First-principles data

| Compound | Space group | Method | Result | experiment |
|---|---|---|---|---|
| rhombohedral SnCrSe₃ | R-3, No. 148 | r2SCAN meta-GGA | product of resistivity and electron mean free path along the least favourable axis 51.6 ×10⁻¹⁶ Ω m²; transport spin polarization Pt -6 % | - |
| tetragonal CuBaSb₂ | P4/nmm, No. 129 | r2SCAN+rVV10 | ratio of absorption cross-section to particle volume for a small sphere suspended in water at wavelengths of 400 to 700 nm 22 μm²/μm³; ratio of absorption cross-section to particle volume for a small sphere suspended in water at wavelengths of 700 to 1350 nm 4.4 μm²/μm³ | - |
| Fe4Pd3Pt | Pmma | r2SCAN meta-GGA | product of resistivity and electron mean free path along the least favourable axis 11.9 ×10⁻¹⁶ Ω m²; transport spin polarization Pt 63 % | - |
| tetragonal Ga₂Mn₆N | P4/mmm, No. 123 | r2SCAN meta-GGA | product of resistivity and electron mean free path along the least favourable axis 15.1 ×10⁻¹⁶ Ω m²; transport spin polarization Pt -4 % | - |
| rhombohedral Ru₄YLa | R3m, No. 160 | r2SCAN meta-GGA | calculated E_gap 0.00 eV | - |
| rhombohedral DyCe₃K₄S₈ | R-3m, No. 166 | r2SCAN+rVV10 | E_above_hull 5 meV/atom; mass per unit volume 3.78 g/cm³; total magnetization excluding the 4f moments of dysprosium 3 μB per formula unit | - |
| hexagonal CuSc₆Sb₂ | P-62m, No. 189 | r2SCAN meta-GGA | per-atom electron population of the occupied Sb(5p) states 4.1; antimony 5p band centre (filled states only, Fermi level at zero) -3.46 eV | - |
| orthorhombic PdHf₄N₂ | Cmcm, No. 63 | r2SCAN meta-GGA | ratio of absorption cross-section to particle volume for a small sphere suspended in water at wavelengths of 400 to 700 nm 18 μm²/μm³; ratio of absorption cross-section to particle volume for a small sphere suspended in water at wavelengths of 700 to 1350 nm 5.6 μm²/μm³ | - |
| triclinic IrCe₆Br₁₀ | P-1, No. 2 | r2SCAN+U | mean Bader basin volume V_Bader of Ce 23.2 Å^3; mean Bader basin volume V_Bader of Ir 37.6 Å^3; mean Bader basin volume V_Bader of Br 41.8 Å^3 | - |
| α-tungsten monoboride | - | r2SCAN meta-GGA | real part of the dielectric function at 633 nm -1.0; dielectric loss factor ε″ at 633 nm wavelength 30 | - |
| MnAs2S4 | C2/m | r2SCAN+rVV10 | nearest-neighbour As–S distance 2.26 Å; nearest-neighbour Mn–S distance 2.54 Å | - |
| monoclinic ZnMgSe₂ | Cm, No. 8 | r2SCAN+rVV10 shifted to the HSE06 gap | direct-transition absorption onset at α = 1 × 10⁴ cm⁻¹ 3.03 eV; calculated onset energy in excess of the band gap Eg 0.03 eV; direct-transition absorption onset at α = 10 × 10⁴ cm⁻¹ 4.07 eV; α_direct at λ = 589 nm 0.00 per μm; maximum theoretical PV efficiency for a 0.5-micrometer-thick absorber (direct absorption only) 4.1 % | - |
| cubic Cr₄CuGeS₈ | F-43m, No. 216 | r2SCAN meta-GGA | mean Bader basin volume V_Bader of Cu 14.2 Å^3; mean Bader basin volume V_Bader of Cr 9.6 Å^3; mean Bader basin volume V_Bader of Ge 16.5 Å^3; mean Bader basin volume V_Bader of S 22.6 Å^3 | - |
| monoclinic ZnCd₅O₆ | C2/m, No. 12 | HSE06 hybrid DFT | calculated E_gap 1.02 eV | ZnCd5O6 (alloy, Fm-3m): optical gap 2.88 eV (film, optical absorption) |
| tetragonal Fe₂TbGe₂ | I4/mmm, No. 139 | r2SCAN meta-GGA | per-atom electron population of the occupied Ge(4p) states 3.2; germanium 4p band centre (filled states only, Fermi level at zero) -3.38 eV | - |
| orthorhombic In₂ZnY₂ | Amm2, No. 38 | r2SCAN meta-GGA | per-atom electron population of the occupied In(5p) states 2.5; indium 5p band centre (filled states only, Fermi level at zero) -2.26 eV | - |
| cubic cesium tin bromide | - | r2SCAN+rVV10 | per-atom electron population of the occupied Cs(5p) states 6.0; Cs 5p-band center vs. VBM (occupied states) -9.72 eV; per-atom electron population of the occupied Sn(5s) states 1.9; Sn 5s-band center vs. VBM (occupied states) -6.68 eV; per-atom electron population of the occupied Sn(5p) states 1.6; per-atom electron population of the occupied Br(4p) states 5.5 | - |
| orthorhombic Al₅InSc₆ | Immm, No. 71 | r2SCAN meta-GGA | bulk modulus B 80 GPa | - |
| monoclinic Bi₂ZnCa₂ | P2₁/c, No. 14 | r2SCAN+rVV10 | hole eff. mass (b direction) 0.18 mₑ; hole effective mass mh* at 13° from [001] 0.28 mₑ; m* of holes at 13° from the normal to (100) 0.40 mₑ | - |
| orthorhombic MgCl₂·H₂O | Pnma, No. 62 | r2SCAN+rVV10 | single-crystal elastic constant C11 61.1 GPa; single-crystal elastic constant C12 15.4 GPa; single-crystal elastic constant C13 14.2 GPa; single-crystal elastic constant C22 61.3 GPa; single-crystal elastic constant C23 11.3 GPa; single-crystal elastic constant C33 46.9 GPa | - |
| TaCrGaC | P-3m1 | r2SCAN meta-GGA | volume 13.3 Å^3/atom | - |
| cubic SnYbRa₂O₆ | Fm-3m, No. 225 | r2SCAN meta-GGA | nearest-neighbour Sn–O distance 2.08 Å; nearest-neighbour Yb–O distance 2.17 Å; nearest-neighbour Ra–O distance 3.01 Å | - |
| tetragonal Ga₂In₉Mg | P4/mmm, No. 123 | r2SCAN meta-GGA | unscreened intraband plasma energy 7.92 eV; minimum principal-axis bare plasma energy ħω_p,min 7.17 eV; energy of the lowest plasmon mode 11.48 eV; −ε′/ε″ (633 nm) 2.5; solar absorptance αs (opaque) 10 %; luminous transmittance T_lum for a 10 nm thin film 13 % | - |
| monoclinic OsLiNa₄O₆ | C2/m, No. 12 | r2SCAN meta-GGA | maximum sphere-projected spin moment 0.40 μ_B | - |
| Mn6RuPt | P4/mmm | r2SCAN meta-GGA | PDOS(EF) of manganese 3d orbitals per eV per atom of Mn 0.33; PDOS(EF) of ruthenium 4d orbitals per eV per atom of Ru 0.47; PDOS(EF) of platinum 5d orbitals per eV per atom of Pt 0.11 | - |
| trigonal GaSc₂F₉ | P-3m1, No. 164 | r2SCAN meta-GGA | shear modulus μ 48.4 GPa; elastic modulus 126 GPa; lateral contraction ratio ν 0.30; mass per unit volume 2.99 g/cm³; bulk modulus of elasticity 107 GPa; universal elastic anisotropy index 4.2 | - |
| monoclinic CaNa₄Si₂Se₆ | C2, No. 5 | HSE06 hybrid DFT | calculated E_gap 3.70 eV | - |
| Ni6ZnAl5 | Cmmm | r2SCAN meta-GGA | real part of the dielectric function at 633 nm -1.5; dielectric loss factor ε″ at 633 nm wavelength 7.4 | - |
| triclinic C₈H₁₂O₄ | P-1, No. 2 | r2SCAN+rVV10 | average C Bader charge 0.39 e; average H Bader charge 0.14 e; average O Bader charge -1.19 e | - |
| rhombohedral ReCsCl₆ | R-3, No. 148 | HSE06 hybrid DFT | calculated E_gap 0.77 eV | - |
| Cs2HfW3O12 | C2 | r2SCAN meta-GGA | electron effective mass along the b axis 2.2 mₑ; electron mass parallel to the a-axis 2.7 mₑ | - |
| monoclinic Pu₂CdTl₃S₆ | C2/m, No. 12 | r2SCAN+rVV10 | per-atom electron population of the occupied Pu(5f) states 5.1; Pu 5f-band center vs. VBM (occupied states) -1.38 eV; per-atom electron population of the occupied S(3p) states 4.6; S 3p-band center vs. VBM (occupied states) -2.75 eV | - |